Simulation summary

| Formula | Space group | System | Theory | Remark | Result | experiment |
|---|---|---|---|---|---|---|
| orthorhombic ordered Ba0.25Sr0.5Ca0.25O | Cmmm, #65 | - | HSE06 | - | average distance d_avg from Ca to the 6 nearest atoms 2.484 Å | - |
| BaGa2S2Se2 | Cccm | - | PBEsol | without LO-TO splitting | top zone-centre optical mode 363 1/cm | - |
| C2H3HgClN | P21/m | - | r2SCAN+D3(BJ) | - | D(E) averaged from about 0.4 eV below to about 0.4 eV above EF 0.095 states/eV per atom | - |
| BaSrPtGe | R3m | - | PBEsol | - | basal-plane ρλ 33.33 10⁻¹⁶ Ω m²; isotropic Poisson ratio (VRH) 0.321 | - |
| triclinic Cs2Sb2OTe3 | P1, #1 | - | PBEsol | - | atomic volume 38 Å3/atom | - |
| Al5P2As2Sb | R3m | - | r2SCAN+SOC | - | ΔHf -0.6 eV/atom | - |
| rhombohedral Al7P2As2Sb3 | R3m, #160 | - | HSE06 | doubtful | me* 0.35 m_e | - |
| orthorhombic Zr2Ni2Sn | Cmmm, #65 | - | HSE06 | without LO-TO splitting | top zone-centre optical mode 251 1/cm | - |
| tetragonal VGeP | I4mm, #107 | - | LDA | - | ΔHf -0.5 eV/atom | - |
| monoclinic Ca2Ag3Ga | Cm, #8 | - | r2SCAN | - | ρ 5.831 g cm⁻³; nearest-neighbor distance averaged over all atoms 2.818 Å; a-axis length 10.62 Å; cell length b 4.693 Å; lattice constant c 7.341 Å; ∠(a, c) of the conventional cell 132.5 deg | - |
| tetragonal Sc3Rh2Ag | P4/mmm, #123 | - | r2SCAN+SOC | - | calculated Eg 0.0 eV | - |
| fcc copper | - | +1.5% biaxial (110) strain at constant perpendicular cell length | PBEsol | - | λep 0.128; electron MFP at 300 K 38.26 nm | unstrained Cu (Fm-3m): electron–phonon coupling constant = 0.08 (femtosecond pump-probe reflectivity) |
| Co2RhNi3Mg6 | Immm | +2% biaxial strain in the (001) plane, other dimensions held | r2SCAN+SOC | - | calculated Eg 0.0 eV | - |
| In3Ga2Sb3Te3 | Pmm2 | - | PBEsol | - | incompressibility 28 GPa | - |
| cubic CoPt3 | Pm-3m, #221 | under biaxial strain of +3% in the (001) plane | PET-OMat-S (machine-learned potential) | - | atomic volume 15 Å3/atom | unstrained CoPt3 (Pm-3m): volume = 14.06 Å³/atom (diffraction) |
| NbRh3 | Pm-3m | -3% biaxial strain in the (111) plane, other dimensions held | r2SCAN | - | minimum optical phonon frequency ω_min at the Γ point (imaginary modes negative) 159.6 1/cm | - |
| tetragonal Pt3Cu | P4/mmm, #123 | same cell size and shape as Au3Cu | MGGAC | - | calculated Eg 0.0 eV | - |
| tetragonal Sr2BiO2 | I4/mmm, #139 | - | AM05 | - | D(E) averaged from about 0.2 eV below to about 0.2 eV above EF 0.598 states/eV per atom | - |
| orthorhombic Y2Ir2Zn | Immm, #71 | - | r2SCAN | - | D(E) averaged from about 0.2 eV below to about 0.2 eV above EF 0.468 states/eV per atom; orientationally averaged unscreened plasma frequency 3.979 eV; ρ × λ (directional average) 16.48 10⁻¹⁶ Ω m² | - |
| B2 ruthenium monoaluminide | - | - | PET-OMAD-S (machine-learned potential) | - | atomic volume 13 Å3/atom | volume = 13.39 Å³/atom (diffraction) |
| rhombohedral B4P2AsSb | R3m, #160 | - | PBEsol | - | arithmetic mean of the Voigt and Reuss shear moduli 124.4 GPa; VRH-averaged elastic modulus E 288.1 GPa; stiffness matrix element C11 316.2 GPa; stiffness matrix element C12 56.85 GPa; stiffness matrix element C13 42.79 GPa | - |
| orthorhombic Li2H4O2BrI | Pmm2, #25 | -0.5% strain applied along the [001] axis | PBEsol | doubtful: two programs disagree under PBEsol | static εr 12 | - |
| tetragonal Sr3LaFe4C4 | I4mm, #107 | - | r2SCAN | - | atomic volume 18 Å3/atom | - |
| triclinic CdB2ZrS3O3 | P1, #1 | - | PBEsol | - | arithmetic mean of the Voigt and Reuss shear moduli 19.99 GPa; VRH-averaged elastic modulus E 49.91 GPa; isotropic Poisson ratio (VRH) 0.248; longitudinal sound speed in the polycrystalline material 4.067 km s⁻¹; transverse wave speed cT in a polycrystalline solid 2.353 km s⁻¹ | - |
| tetragonal YZrIr2Al | I-4m2, #119 | - | r2SCAN | - | atomic volume 20 Å3/atom | - |
| tetragonal YSc2InN | P4/mmm, #123 | +1.5% strain applied along the [110] axis | PET-OMAD-S (machine-learned potential) | - | energy difference ΔE with respect to the unstrained lattice 2.643 meV atom⁻¹; σ_uniaxial (tensile > 0) 3.010 GPa | - |
| tetragonal Zr8Fe3Ge | P422, #89 | - | PBEsol | - | ΔHf -0.3 eV/atom | - |
| monoclinic InAl3Ga3P4Sb3 | Cm, #8 | under biaxial strain of -3% in the (001) plane | PBEsol | without LO-TO splitting | top zone-centre optical mode 444 1/cm | - |
| monoclinic Hf2SnS4Se2 | Cm, #8 | - | rVV10 | - | atomic volume 24 Å3/atom | - |
| tetragonal V4WC4 | I4/m, #87 | - | r2SCAN | - | ρ 8.056 g cm⁻³; nearest-neighbor distance averaged over all atoms 1.993 Å; a-axis length 6.577 Å; lattice constant c 4.151 Å; average distance from the W site to its 4 nearest neighbors 2.102 Å | - |
| Ba2InAuAs2 | P-6m2 | - | HSE06 | - | calculated Eg 0.0 eV | - |
| trigonal Hf3V2CN4 | P3m1, #156 | - | PET-OMat-S (machine-learned potential) | - | stiffness matrix element C44 99.23 GPa; isotropic Poisson ratio (VRH) 0.268; longitudinal sound speed in the polycrystalline material 6.435 km s⁻¹; transverse wave speed cT in a polycrystalline solid 3.623 km s⁻¹; Debye temperature from elastic constants 543.7 K | - |